Calculated properties

wurtzite-derived Mg2PN3 by r²SCAN => enthalpy of formation -1.12 eV atom⁻¹
RbCeTe2 [R-3m], (10-14) surface by r2SCAN+rVV10 => ionization energy 3.99 eV
BaMg9Ag2 [I41/amd] by HSE => computed bandgap 0.00 eV
trigonal samarium hafnium nitride (SmHf2N3) [P-3m1], (10-12) surface by the study of adsorption in HSE06 (starting from r2SCAN's structures) => E_ads(H) from HSE06 -0.63 eV, E_ads(N) from HSE06 0.39 eV, HSE06 adsorption energy of H relative to that of N -1.02 eV
tetragonal sodium strontium tin selenide (Na2SrSnSe4) [I-42m] by HSE06+D3 => magnetic moment 0.00 μ_B/atom
B2 RuGa [Pm-3m] by RPA on RPBE's orbitals, for r2SCAN+rVV10's lowest face => γ_RPA 2.15 J m-2
L12 MnNi3, (111) surface by r²SCAN => hydrogen adsorption energy calculated with the r²SCAN functional -0.66 eV, sulfur adsorption energy calculated with the r²SCAN functional -2.27 eV, r²SCAN adsorption energy difference ΔE_H* − ΔE_S* 1.61 eV
bytízite (Cu3SbSe3) by r2SCANh => computed bandgap 1.35 eV [measured: band gap 0.95 eV (powder, 295 K, optical absorption edge)]
sinoite (disilicon dinitride oxide), P interstitial (P_{i}) by the study of a defect (r2SCAN, against HSE06's band edges) => E_form (mid-gap Fermi level, growth conditions favoring the defect) 4.87 eV, energy to form the interstitial from its elemental reservoir at a mid-gap Fermi level 4.87 eV
SrAl4O7 [C2/c] by HSE06 with spin-orbit coupling where it matters, over all directions => electron effective mass m* 0.44 m0
Ba4In6O13 [Iba2] by r²SCAN => atomic volume 15.8 Å^3/atom [measured: volume 15.51 Å³/atom (diffraction)]
cubic N26 P1 Y27 [Fm-3m] by r2SCAN, from the elastic constants => polycrystalline longitudinal sound velocity 7.54 km s⁻¹, v_t (polycrystal) 4.62 km s⁻¹, Debye temperature (T_D) derived from the elastic tensor 616 K
hexagonal scandium niobium aluminum boride (Sc2NbAlB8) [P6/mmm], (0001) surface by the study of adsorption in the RPA (on RPBE's orbitals and structures) => E_top − E_other for CO (RPA, most favorable other site) -0.25 eV
HfFeAl5 [P4/mmm] by r²SCAN => enthalpy of formation -0.34 eV atom⁻¹
rhombohedral Ga1 Sb1 Te1 Zn1 [R3m] by r2SCAN+rVV10 => atomic volume 28.3 Å^3/atom
tetradymite-type Sb2Te2Se [R-3m] by r2SCAN+D4 => computed electronic band gap of an unsupported layer 0.85 eV
monoclinic iron aluminum silicide (Fe5Al4Si) [C2/m], (010) surface by r²SCAN => surface energy σ 1.80 J m-2
orthorhombic strontium tetraborate (SrB4O7) [Pmn21] by an optimally tuned hybrid (PBE-based, with a spin-orbit correction) => computed band gap indirectness (E_dir − E_g) from the optimally tuned hybrid 0.36 eV
cubic cadmium beryllium telluride (Cd3BeTe4) [P-43m], (210) surface by r2SCAN+rVV10 => surface energy σ 0.47 J m-2
Ag3Rh2IrS6 [C2/m] by HSE => computed smallest direct band-gap energy E_g,dir 2.00 eV, bandgap calculated with spin–orbit coupling (SOC) 1.52 eV
orthorhombic LaIn5 intermetallic [Immm] by r²SCAN => magnetic moment 0.00 μ_B/atom
orthorhombic Cl2 Pb2 Te1 [Pnma] by r2SCAN+rVV10 => bulk modulus K 21 GPa
AlSiTe3 [P-31m], neutral Te vacancy, Te-rich by r²SCAN => formation enthalpy 1.69 eV
triclinic lanthanum gallium vanadium oxide (La8Ga7VO24) [P-1] by HSE => atomic volume 11.8 Å^3/atom
trigonal Ge1 S2 Y3 [P-3m1] by r2SCAN+rVV10 => G 55 GPa, Young modulus 134 GPa
monoclinic manganese aluminum tungsten oxide (MnAl15W8O48) [C2] by HSE => enthalpy of formation -2.58 eV atom⁻¹
tetragonal potassium calcium chloride (K3Ca2Cl7) [I4/mmm], (101) surface by r2SCAN+rVV10 (remark: perhaps lowered by a distortion) => surface energy σ 0.24 J m-2
tetragonal AgAu8 intermetallic [I4/mmm], (100) surface by r²SCAN => surface energy σ 1.02 J m-2
monoclinic titanium tantalum carbide (Ti3Ta2C4) [C2/m] by r²SCAN => computed bandgap 0.00 eV
tetragonal radium calcium titanium oxide (RaCa3Ti4O12) [I4mm] by r2SCAN+rVV10 => enthalpy of formation -3.42 eV atom⁻¹
orthorhombic titanium ruthenium oxide (Ti7RuO16) [Immm] by r2SCANh => enthalpy of formation -3.07 eV atom⁻¹
L12 zirconium trialuminide, (111) surface by r²SCAN => fluorine adsorption energy calculated with the r²SCAN functional -1.293 eV